First-principles data

## monoclinic YEuLi₂O₄ (space group P2₁, monoclinic)
r2SCAN results
density ρ: 4.94 g/cm^3
formation energy ΔE_cp relative to the most competing phases: 26 meV per atom
cohesive energy: 5.52 eV per atom

## orthorhombic TaCsS₃ (space group Pna2₁, orthorhombic)
r2SCAN+rVV10 results
cell volume per atom: 27.8 Å3/atom

## tetragonal SnInMn (space group P4/nmm, tetragonal)
PBE results
density ρ: 7.32 g/cm^3
formation energy ΔE_cp relative to the most competing phases: 97 meV per atom
cohesive energy: 3.04 eV per atom
density of states at the Fermi energy: 0.48 per eV per atom

## hexagonal BeThSi (space group P6₃/mmc, hexagonal)
PBE results
cell volume per atom: 19.0 Å3/atom

## hexagonal TaTiN₂ (space group P6₃/mmc, hexagonal)
r2SCAN results
magnetic moment: 0.11 μ_B/atom

## orthorhombic Be₃Os (space group Pmmn, orthorhombic)
r2SCAN results
formation enthalpy: -0.33 eV per atom

## CsHg2Br5 (space group P21/m)
mBJ results
theoretical E_g^dir − E_g (mBJ): 0.06 eV

## PbFCl-type lanthanum oxychloride
r2SCANh results
magnetic moment: 0.00 μ_B/atom

## RbIO4 (space group I41/a)
r2SCAN results
cell volume per atom: 19.1 Å3/atom
lab value: volume 19.04 Å³/atom (diffraction)

## monoclinic Fe₂SbF₉ (space group C2, monoclinic)
PBE results
magnetic moment: 0.00 μ_B/atom

## CaCdS2 (space group R-3m)
HSE06 results
theoretical direct band gap: 3.65 eV

## monoclinic Co₂ZnO₃ (space group Cc, monoclinic)
PBE+U results
formation enthalpy: -1.39 eV per atom

## orthorhombic scandium(III) selenide (space group Fddd, orthorhombic)
r2SCAN+rVV10 results
cell volume per atom: 23.8 Å3/atom

## inverse spinel nickel cobaltite (space group Imma, orthorhombic)
r2SCAN results
theoretical direct band gap: 1.02 eV

## cubic Co₅LiO₈ (space group F-43m, cubic)
r2SCAN+U results
magnetic moment: 0.00 μ_B/atom

## orthorhombic lutetium tellurate (space group P2₁2₁2, orthorhombic)
r2SCAN+rVV10 results
cell volume per atom: 13.0 Å3/atom

## rhombohedral antimony sulfide iodide (space group R-3m, rhombohedral)
rev-vdW-DF2 results
magnetic moment: 0.00 μ_B/atom

## tetragonal Fe₂HgSe₄ (space group I-4, tetragonal)
r2SCAN+rVV10 results
formation enthalpy: -0.29 eV per atom

## monoclinic Au₅TlSe₃ (space group P2₁/m, monoclinic)
a learned potential, which relaxed it where DFT didn't results
MLIP equilibrium volume V_0: 25.44 Å3/atom
formation energy after relaxation with a machine-learned potential only: 0.048 eV per atom
energy above hull (E_hull) from relaxation with only a machine learning interatomic potential: 129 meV per atom

## Li2LuCuCl6 (space group P-31c)
r2SCAN results
magnetic moment: 0.00 μ_B/atom

## orthorhombic NbBe₂N₃ (space group Pbcn, orthorhombic)
r2SCAN results
magnetic moment: 0.00 μ_B/atom

## Li2CaAs2 (space group I4/mmm)
r2SCAN results
cell volume per atom: 19.1 Å3/atom

## monoclinic Ba₉P₄Br₆ (space group C2/m, monoclinic)
r2SCAN results
density ρ: 4.06 g/cm^3
formation energy ΔE_cp relative to the most competing phases: 28 meV per atom
cohesive energy: 4.03 eV per atom

## tetragonal tetralithium orthosilicate (space group P4₂/nmc, tetragonal)
HSE06 results
magnetic moment: 0.00 μ_B/atom

## orthorhombic WCr₃O₈ (space group Cmmm, orthorhombic)
r2SCAN+U results
density ρ: 6.36 g/cm^3
formation energy ΔE_cp relative to the most competing phases: 5 meV per atom
density of states at the Fermi energy: 0.06 per eV per atom

## rhombohedral WPbBa₂O₆ (space group R-3, rhombohedral)
HSE06 results
theoretical E_gap: 3.07 eV

## monoclinic MoLi₃Cl₆ (space group Cm, monoclinic)
r2SCAN results
cell volume per atom: 20.5 Å3/atom

## Li2SrGeSe4 (space group I-42m)
HSE06 results
theoretical E_gap: 2.22 eV

## PbCd2O4 (space group Pbam)
r2SCAN results
shear modulus: 43 GPa
Young's modulus E: 116 GPa

## orthorhombic Zr₂Ca₂SrO₇ (space group Cmc2₁, orthorhombic)
r2SCAN results
cell volume per atom: 13.9 Å3/atom

## tetragonal strontium metavanadate (space group I4/mmm, tetragonal)
r2SCAN+rVV10 results
theoretical E_gap: 0.87 eV

## CuNiO(SO4) (space group C2/c)
r2SCAN+U results
density ρ: 4.48 g/cm^3
formation energy ΔE_cp relative to the most competing phases: 75 meV per atom